First-principles data

Task: estimate the GGA-PBE result for CdZnSn₂O₆ (space group No. 146).
Answer: a 5.458 Å, unit-cell parameter c 14.65 Å, density 6.736 g/cm3 and average nearest-neighbor distance ⟨d_NN⟩ 2.082 Å

Task: estimate the DFT-LDA result for K3NaCr2O8 (space group P-3m1) (-3% uniaxial strain along [0001], other dimensions held).
Answer: energy difference ΔE with respect to the unstrained lattice 4.561 meV per atom and axial stress under uniaxial loading (tensile positive) -3.589 GPa

Q: What does r2SCAN+SOC give for Cu (space group Fm-3m)?
A: The theoretical band gap is 0.0 eV.
When it is measured, the band gap is 0 eV (a metal, no gap).

Q: What does PBE+D3(BJ) give for Mo3WS8 (space group Pmm2) (-1.6% biaxial strain in the (010) plane)?
A: The volume per atom is 17 Å³/atom.

Task: estimate the r²SCAN result for NiAs-type NbS (+3% biaxial strain in the (0001) plane).
Answer: volume per atom 16 Å³/atom
In experiments on unstrained NbS (P63/mmc), the volume is 15.42 Å³/atom (diffraction).

Q: What does WC give for HfNbO₄ (space group No. 115) (remark: doubtful: it includes the strain energy of another functional's geometry)?
A: The formation energy is -3.2 eV per atom.

Q: What does PBEsol0 give for TlGeBrI₂ (space group No. 8)?
A: The theoretical band gap is 1.9 eV.

Q: What does GGA-PBE give for CrTiMoN₃ (space group No. 156)?
A: The mean density of states in a window of roughly ±0.2 eV centred on E_F is 0.460 states/eV per atom, the spin polarization ratio near the Fermi energy is -21.10 % and the maximum spin magnetic moment on a single atom is 2.334 Bohr magnetons.

Q: What does PET-OMat-S (machine-learned potential) give for RuCuAl₂ (space group No. 123) (-3% biaxial strain in the (100) plane)?
A: The energy difference ΔE with respect to the unstrained lattice is 19.92 meV per atom and the average in-plane stress (tensile positive) is -8.177 GPa.

Q: What does GGA-PBEsol give for a sheet of Al₄TeSe₂S (+2% uniaxial strain in its plane, at right angles to a shortest lattice vector)?
A: The frequency of the lowest Γ-point optical mode (negative values denote imaginary frequencies) is 55.93 cm^-1.

Task: estimate the GGA-PBEsol result for PdGe₂ (space group No. 140).
Answer: density 8.450 g/cm3, average nearest-neighbor distance ⟨d_NN⟩ 2.607 Å, a 6.023 Å, unit-cell parameter c 5.454 Å and average Ge-site bond length (15 nearest neighbors) 3.047 Å

Task: estimate the GGA-PBEsol result for ZrSi2O6 (space group C222) (-3% biaxial strain in the (100) plane).
Answer: a 5.341 Å, lattice constant b 9.622 Å, unit-cell parameter c 5.831 Å, density 2.698 g/cm3, average nearest-neighbor distance ⟨d_NN⟩ 1.652 Å and minimum distance from Si to its nearest neighbors 1.616 Å